First-principles data

tellurium trioxide (TeO3) (space group R-3c), (0001) biaxial strain, ε = -1.2% | r²SCAN | mean atomic volume: 11 Å3/atom [expt.: unstrained TeO3 (R-3c): volume 11.35 Å³/atom (diffraction)]
GaB2As3 (space group P3m1) | r²SCAN | mean atomic volume: 17 Å3/atom
dimanganese nitride (Mn2N) (space group P6_3/mmc), (0001) biaxial strain, ε = +1.2% | GGA-PBEsol | mean atomic volume: 9 Å3/atom
titanium monoselenide (TiSe) (space group P6_3/mmc), -1% [0001] uniaxial strain | r²SCAN | mean atomic volume: 17 Å3/atom [expt.: unstrained TiSe (P63/mmc): volume 17.06 Å³/atom (diffraction)]
Mg3HgS4 (space group P-43m), (110) biaxial strain, ε = +2% | GGA-PBEsol | mean atomic volume: 24 Å3/atom
LiCa4B3N6 (space group Im-3m) | LDA | mean atomic volume: 12 Å3/atom [expt.: volume 12.86 Å³/atom (diffraction)]
HfNbZnIn (space group P4mm) | mBEEF | mean atomic volume: 18 Å3/atom
Ta2SiB (space group P63/mmc) | PET-OMat-S (machine-learned potential) | mean atomic volume: 14 Å3/atom
AuCuInGaTe2Se2 (space group P1) | GGA-PBEsol | mean atomic volume: 27 Å3/atom
VRuIr2O8 (space group Immm) | GGA-PBEsol (remark: doubtful) | mean atomic volume: 10 Å3/atom
MgZnIn (space group F-43m) | MS2 | mean atomic volume: 21 Å3/atom
TiNiP (space group P6_3/mmc) | GGA-PBEsol | mean atomic volume: 13 Å3/atom
Si2GeSn (space group Fmm2) | PET-OMat-S (machine-learned potential) | mean atomic volume: 26 Å3/atom
Ag2HfP2 (space group P-3m1) | HSE03 | mean atomic volume: 18 Å3/atom
Cs2NaZnF6 (space group Fm-3m) | PET-MAD-S 1.6 (machine-learned potential) | mean atomic volume: 16 Å3/atom
CaAuZn2Sn (space group I4mm) | HSE06 | mean atomic volume: 22 Å3/atom
Zr4RuCu (space group Cmmm) | AM05 | mean atomic volume: 19 Å3/atom
K3AgC4N4 (space group R3c) | GGA-PBEsol | mean atomic volume: 20 Å3/atom
Cu3TiS2Te2 (space group Cmm2) | r²SCAN | mean atomic volume: 23 Å3/atom
AgYTe2 (space group R3m) | vdW-DF-cx | mean atomic volume: 33 Å3/atom
BSCl (space group P21/m) | rev-vdW-DF2 | mean atomic volume: 18 Å3/atom
CuRh3Al4 (space group Im-3m) | r2SCAN-L | mean atomic volume: 13 Å3/atom
Heusler Co2MnSb (space group Fm-3m) | LDA | mean atomic volume: 13 Å3/atom
Cd3Zn3S2Te4 (space group Cm) | GGA-PBEsol | mean atomic volume: 28 Å3/atom
Ge3O4 (space group P2_1/c), +0.75% [001] uniaxial strain | rVV10 | mean atomic volume: 14 Å3/atom
La3Y2LuSb3Bi3 (space group Cm) | r²SCAN | mean atomic volume: 33 Å3/atom
RuPt2RhAl2 (space group P-4m2) | PET-MAD-S 1.6 (machine-learned potential) | mean atomic volume: 17 Å3/atom
La2PtCuGe2 (space group P-6m2) | r²SCAN | mean atomic volume: 23 Å3/atom
Sr4CaTe5 (space group I4/mmm) | GGA-PBEsol | mean atomic volume: 35 Å3/atom
Ga2AlP2As (space group I-4m2), under 2 GPa pressure | r²SCAN | mean atomic volume: 21 Å3/atom
GeSi5C2 (space group Pmm2) | PET-MAD-S 1.6 (machine-learned potential) | mean atomic volume: 15 Å3/atom
CuTlSe2 (space group I-42d) | rVV10 | mean atomic volume: 27 Å3/atom [expt.: volume 24.81 Å³/atom (diffraction)]